{"compound": "ordered Ge0.5Sn0.5O2", "space_group": "#65", "method": "r2SCAN", "bulk modulus B [GPa]": 230}
{"compound": "zincblende TiC", "method": "SCAN", "average volume per atom [Å^3/atom]": 13, "lab value": "TiC (Fm-3m): volume 10.13 Å³/atom (diffraction)"}
{"compound": "BaCu3Cr4O12", "space_group": "#148", "method": "PBE+U", "cell length a [Å]": 10.59, "cell length c [Å]": 6.458}
{"compound": "Sc2AlN3", "space_group": "#12", "method": "PBE", "computed band gap [eV]": 0.4}